Ta3NbO10 in Pm, -1% uniaxial strain along [010] / GGA-PBE / longest distance from Nb to its first shell of neighbours: 2.260 Å / mean transverse strain: 0.127 %
TaSi<sub>2</sub>CGe<sub>2</sub> in #156 / WC (remark: doubtful: the cell's symmetry or starting geometry may have kept it from a lower structure) / density of states within about 0.2 eV of the Fermi level: 0.347 states/eV per atom
cubic cesium hexafluoroaluminate, ε_[111] = +2%, uniaxial / HSE / theoretical smallest direct gap: 8.718 eV
ordered SnSe<sub>0.5</sub>Te<sub>0.5</sub> in #166 / GW (G₀W₀@PBE) (remark: doubtful: the gap is so narrow that the bands may be crossed or inverted) / theoretical band gap: 0.12 eV
Hg4TeSeS2 in Fmm2 / GGA-PBE / theoretical band gap: 0.00 eV
tetragonal lead titanate, biaxially strained by -1.6% in the (001) plane / GGA-PBEsol / lattice constant a: 3.813 Å / lattice constant c: 4.435 Å / density: 7.806 g/cm³ / mean distance to the nearest neighbour: 1.983 Å / shortest distance from Ti to its first shell of neighbours: 1.759 Å / longest distance from Ti to its first shell of neighbours: 1.957 Å; vs measured: unstrained PbTiO3 (P4mm): density = 7.9 g/cm³ (single crystal); unstrained PbTiO3 (tetragonal perovskite, P4mm): a = 3.904, c = 4.152 Å (300 K)
InSn2NbO6 in P4/mmm, on the lattice of InPb2NbO6 / GGA-PBEsol (remark: doubtful) / hole mass (harmonic mean over directions): 0.666 m_e
tetradymite-type Sb<sub>2</sub>SeTe<sub>2</sub> / RPBE+D3 / theoretical band gap: 0.00 eV; vs measured: band gap = 0.34 eV (296 K, optical transmission)
rutile germanium dioxide / GGA-PBE (remark: doubtful) / theoretical band gap: 1.20 eV; vs measured: optical gap = 5.35 eV (rutile, direct-allowed transition)
IrAg in #65 / GGA-PBE / density of states within about 0.2 eV of the Fermi level: 1.080 states/eV per atom / mean Fermi velocity: 3.637 10⁵ m/s
CaAl2Si2-type BaCd<sub>2</sub>As<sub>2</sub> / GGA-PBEsol / volume: 26.9 Å³ per atom
InGa5P3As3 in P3m1 / GW (G₀W₀@PBE) / theoretical smallest direct gap: 1.213 eV
Li<sub>5</sub>NiOF<sub>5</sub> in #123 / PBE+U / formation energy: -2.84 eV per atom
AuSbSn2O6 in Pmm2 / MACE-MPA-0 (machine-learned potential) / lowest optical phonon at the zone centre (negative if imaginary): -191.2 cm⁻¹
ordered Sn<sub>0.125</sub>Ge<sub>0.875</sub> in #25 / r²SCAN (remark: without LO-TO splitting) / highest zone-center phonon: 284 cm⁻¹; vs measured: Sn0.125Ge0.875 (alloy, diamond cubic, biaxially strained, Fd-3m): highest zone-centre phonon = 295 cm⁻¹ (film, 125 K, Raman spectroscopy)
Ti<sub>3</sub>Co<sub>3</sub>Ge<sub>2</sub>Si in #189 / PET-OMat-S (machine-learned potential) / elastic constant C44: 104.0 GPa
chalcopyrite copper gallium diselenide, ε_[110] = +3%, uniaxial / GGA-PBEsol / volume: 21.8 Å³ per atom; vs measured: unstrained CuGaSe2 (I-42d): volume = 21.76 Å³/atom (293 K, diffraction)
Si<sub>5</sub>C<sub>3</sub> in #8, biaxially strained by -1.6% in the (001) plane / PET-OMat-S (machine-learned potential) / energy relative to the unstrained cell: 6.037 meV/atom / mean in-plane stress, positive in tension: -4.684 GPa
Au<sub>3</sub>Pd<sub>4</sub>Sn<sub>2</sub> in #164 / PET-OMat-S (machine-learned potential) / volume: 20.8 Å³ per atom
ordered GaTe<sub>0.5</sub>S<sub>0.5</sub> in #123, at p = 1 GPa / SCAN / density of states within about 0.2 eV of the Fermi level: 0.295 states/eV per atom / mean Fermi velocity: 9.964 10⁵ m/s
ordered AlTa<sub>0.5</sub>Nb<sub>0.5</sub>O<sub>4</sub> in #30 / r²SCAN / longest distance from Al to its first shell of neighbours: 1.926 Å
LaOBiS<sub>2</sub>, freestanding sheet / GGA-PBE / ionization energy: 5.29 eV
Cu2Co3Ni3 in P-4m2 / SevenNet-l3i5 (machine-learned potential) / lowest optical phonon at the zone centre (negative if imaginary): 137.4 cm⁻¹
wurtzite InAs in P63mc / GFN1-xTB (tight binding) / volume: 28.1 Å³ per atom; vs measured: InAs (F-43m): volume = 27.79 Å³/atom (diffraction)
cubic perovskite cesium cadmium fluoride / PET-MAD-S 1.6 (machine-learned potential) / formation energy: -2.75 eV per atom
TiVN<sub>2</sub> in #25 / SCAN / volume: 9.1 Å³ per atom
Pb<sub>3</sub>ZnSe<sub>4</sub> in #166 / GFN1-xTB (tight binding) / volume: 24.9 Å³ per atom
WIrO4 in P-421m / revTPSS / density of states within about 0.4 eV of the Fermi level: 0.460 states/eV per atom
Pt<sub>2</sub>NiCu<sub>9</sub> in #123, applied [001]–[100] shear of +1.2% / GGA-PBEsol / mean distance to the nearest neighbour: 2.520 Å / shortest distance from Pt to its first shell of neighbours: 2.571 Å / longest distance from Pt to its first shell of neighbours: 2.608 Å
Ca<sub>2</sub>TiSnO<sub>6</sub> in #123 / SevenNet-0 (machine-learned potential) / lowest optical phonon at the zone centre (negative if imaginary): -172.5 cm⁻¹
GaInN2 in P4/mmm / GGA-PBE / bulk modulus: 173 GPa
Ni2PdSn in Fm-3m / PET-OMat-S (machine-learned potential) (remark: without LO-TO splitting) / highest zone-center phonon: 211 cm⁻¹